DFT results

* Co3IrSi2P2 (P21): DFT (r2SCAN) formation energy from the elements -0.55 eV per atom
* orthorhombic inverse perovskite Ca3GeO (Pnma): hybrid DFT (HSE06) calculated minimum direct band gap 0.68 eV, calculated band gap in the presence of spin-orbit coupling 0.63 eV [measured: Ca3GeO (Imma): optical gap = 0.8 eV (from a Tauc plot for a direct gap, at room temperature, by diffuse reflectance, on a pressed powder), band gap = 0.8 eV (powder, diffuse reflectance)]
* Li2TeO4 (P4122): G₀W₀@r2SCAN (with r2SCAN's spin-orbit coupling added) calculated direct bandgap Eg,dir (G0W0 with SOC) 5.64 eV, calculated difference between the direct and fundamental band gaps (G0W0+SOC) 0.02 eV
* In2AsP (Pna21): hybrid DFT (HSE06) calculated band gap Eg 0.91 eV
* Sr5In3 (I4/mcm): DFT (r2SCAN) (remark: the magnetic order is undecided) largest local moment 0.15 μB, Js 0.01 T, absolute DOS spin polarization at EF 24 %
* Hf9V11Si10(001) (Pmm2): DFT (r2SCAN) E_surf 2.40 J m-2
* ScBO3 (Pnma): DFT (r2SCAN) shear modulus 79 GPa, modulus of elasticity 205 GPa
* HfTi2 (P6/mmm): DFT (r2SCAN) magnetic moment per atom 0.00 μB per atom
* SrBON(10-2) (P21/c): DD-RSH-CAM, as a correction to r2SCAN (remark: about 0.6 eV less on a face of like energy) electron affinity (EA) from the DD-RSH-CAM hybrid functional 0.18 eV, IP (DD-RSH-CAM, most stable surface) 6.14 eV
* rhombohedral perovskite BiAlO3: DD-RSH-CAM with spin-orbit coupling calculated band gap Eg 4.32 eV
* Li3BiZn2O6(11-1) (C2/m): r2SCAN+rVV10 ionization energy 6.49 eV
* KHf4Nb2N9 (Cmcm): DFT (r2SCAN) V/N 15.7 Å³/atom
* Sc2Zr5GeSe14 (P-1): DFT (r2SCAN) calculated minimum direct band gap 1.13 eV
* TiSiTe (P4/ncc): r2SCAN+D4 barrier height for layer gliding 0.52 meV Å⁻², interlayer sliding barrier (at the harder gap if there are two) 0.52 meV Å⁻²
* PtHg2(100) (P4/mmm), another cut of the same face: DFT (r2SCAN) E_surf 0.66 J m-2
* half-Heusler LiGaSn (F-43m): DFT (r2SCAN) formation energy from the elements -0.31 eV per atom
* hexagonal Y2O2S, Cl replacing S (ClS): the study of a defect (r2SCAN, against HSE06's band edges) defect formation energy E_f (EF at midgap, most favorable chemical potentials) -1.29 eV
* Mg6Pd5HfBr36 (P321): HSEsol magnetic moment per atom 0.00 μB per atom
* HfPt5Si(113) (P4/mmm): DFT (r2SCAN) work function Φ 5.11 eV
* Rb2Cu2TeS (Pmmn), Ni replacing Cu (NiCu): the study of a defect (r2SCAN, against HSE06's band edges) defect formation energy E_f (EF at midgap, most favorable chemical potentials) 0.75 eV
* 3R-YCuO2: the study of doping limits (r2SCAN, against HSE06's band edges) p-type doping limit above the VBM -0.04 eV
* Te4O9 (R-3), scheme: MBD, parts: layers: HSE06+TS (on r2SCAN+D4's structures) interlayer binding energy at the HSE06+TS level 25.0 meV Å⁻²
* YPaSb2(001) (P4/nmm), slab: large: RPBE DFT-RPBE adsorption energy E_ads of H 0.66 eV, ΔE_ads(CO) at the RPBE level -0.53 eV, ΔE_H* − ΔE_CO* from RPBE 1.19 eV
* Na12Nb4O15(O2) (Cm), (20-1) surface: DFT (r2SCAN) E_surf 0.53 J m-2
* BaW24Al4Ge2B24 (P-42m), (001) surface: DFT (r2SCAN) work function Φ 1.45 eV
* ZrCoNiAl (F-43m): DFT (r2SCAN) V/N 14.2 Å³/atom
* B2 FeRh, double counting: fixed, kelvin: 600: r2SCAN+DMFT at 600 K with a fixed double counting relative DMFT spectral weight of the magnetic ions at the poorer gap edge (taken as 0 for no gap or a gap set by a wide band) 0.00 %
* CsZr4N5 (R-3m): r2SCAN+rVV10 magnetic moment per atom 0.00 μB per atom
* Ti3CoNi2Pt6 (P4/mmm): DFT (r2SCAN) magnetic moment per atom 0.00 μB per atom
* CuHgBeAlTe4 (I-4): hybrid DFT (HSE06) calculated minimum direct band gap 1.75 eV, calculated band gap in the presence of spin-orbit coupling 1.51 eV
* LaAg3Sb2S6 (R3): r2SCAN+rVV10 bulk modulus B 23 GPa
* AgMg2AlS4(112) (I-4): DFT (r2SCAN) E_surf 0.71 J m-2